Computed values

| Compound | Space group | Case | Functional | Remark | Bulk modulus [GPa] | observed |
|---|---|---|---|---|---|---|
| NbTiC2 | P4/mmm, No. 123 | - | r²SCAN | - | 290 | - |
| CsCl-type RuHf | - | - | r²SCAN | - | 212 | - |
| Au | - | - | PBE | - | 141 | bulk modulus 167 GPa (fcc, 298 K) |
| Ga2InSb3 | C222_1, No. 20 | - | MACE-MPA-0 (machine-learned potential) | - | 46 | - |
| MoTiN2 | P-3m1, No. 164 | - | revPBE | - | 300 | - |
| ZnCaCd2Mg2Se6 | Cm, No. 8 | - | PBEsol | - | 47 | - |
| NiPtCo6Fe6 | P4mm, No. 99 | - | EAM (force field) | - | 189 | - |
| WV8Ta3 | R3m, No. 160 | - | PET-OMat-S (machine-learned potential) | - | 199 | - |
| NiSiAs | F-43m, No. 216 | - | MACE-MPA-0 (machine-learned potential) | doubtful: the cell is unstable against strain in DFT | 125 | - |
| BeCd2S2Se | P3m1, No. 156 | - | PBE | - | 56 | - |
| WNb | Pm-3m, No. 221 | - | PBE | - | 240 | - |
| zinc-blende MgSe | F-43m, No. 216 | same cell size and shape as AgSe | SevenNet-0 (machine-learned potential) | - | 49 | MgSe (Fm-3m): bulk modulus 62.8 GPa (powder, energy-dispersive X-ray diffraction under pressure) |